crystal, symmetry, case, theory, remark, result, measured
orthorhombic Ag2PdO2, Immm, biaxially strained by +3.6% in the (001) plane, MACE-MPA-0 (machine-learned potential), -, "E_strained − E_unstrained 15.84 meV per atom; average in-plane normal stress (+ tensile, − compressive) 4.751 GPa", -
monoclinic GeSi3O8, C2/m, "under biaxial strain of +2% in the (100) plane, other dimensions fixed", GGA-PBE, -, harmonic mean of the directional hole effective masses 1.303 m0, -
tetragonal BaCaTi2O6, I4mm, -, MACE-MPA-0+D3(BJ) (machine-learned potential), doubtful: it relaxed to a cell whose proportions differ from the given one's by over 8%; without LO-TO splitting, top zone-centre optical mode 814 1/cm, -
BaPbO3, Imma, +0.5% uniaxial strain along [100], GLLB-SC, doubtful, harmonic mean of the directional hole effective masses 0.675 m0, -
BaNbPt4, F-43m, on the lattice of BaZrPt4, GGA-PBEsol, -, average nearest-neighbor distance ⟨d_NN⟩ 2.863 Å; average distance from the Nb site to its 16 nearest neighbors 3.217 Å, -
CoNi2Al, R-3m, on the lattice of CoCu2Al, r2SCAN+rVV10, -, total magnetic moment per atom 0.72 μB per atom, -
γ-WO3, -, biaxially strained by +1% in the (001) plane, PET-OMat-S (machine-learned potential), doubtful, mean atomic volume 14.6 Å^3/atom, unstrained WO3 (P21/c): volume 13.24 Å³/atom (diffraction)
cubic LiCNi3, Pm-3m, -, LDA, -, formation energy per atom -0.10 eV atom⁻¹, -
rhombohedral GaP, R-3m, biaxially strained by -1% in the (11-20) plane, PET-OMAD-S (machine-learned potential), -, "E_strained − E_unstrained 1.913 meV per atom; average in-plane normal stress (+ tensile, − compressive) -1.552 GPa", -
TiVO4, Cmmm, -, GGA-PBEsol, -, D(E) averaged from about 0.2 eV below to about 0.2 eV above E_F 0.461 states/eV per atom; electron spin polarization in an energy window around E_F 97.23 %; largest local magnetic moment (spin contribution) 0.730 μ_B, -
hexagonal Zr3C2, P6_3/mmc, -, r²SCAN, -, density ρ 6.222 g/cm³; average nearest-neighbor distance ⟨d_NN⟩ 2.275 Å; a-axis length 3.326 Å; lattice constant c 16.59 Å; average first-shell bond length around the Zr site 2.317 Å, -
rhombohedral CuScAsCl, R3m, -, PBE+D3(BJ), -, total magnetic moment per atom 0.14 μB per atom, -
MgO, -, biaxially strained by -1.6% in the (001) plane, HSE06@PBE, -, calculated VBM–CBM gap 6.41 eV, "unstrained MgO (magnesia, Fm-3m): band gap 7.8 eV"
rhombohedral Ga5As2Sb3, R3m, -, GGA-PBEsol, -, mean atomic volume 26.2 Å^3/atom, -
orthorhombic AgCu2Sn, Pmm2, uniaxial strain ∥ [001]: -0.75%, GGA-PBEsol, -, a-axis length 4.427 Å; unit-cell parameter b 5.609 Å; lattice constant c 4.952 Å; density ρ 9.552 g/cm³; average nearest-neighbor distance ⟨d_NN⟩ 2.718 Å; shortest Ag nearest-neighbour distance 2.694 Å, -
monoclinic Sc2BiAlO6, Cm, -, GGA-PBE, -, harmonic mean of the directional hole effective masses 1.235 m0, -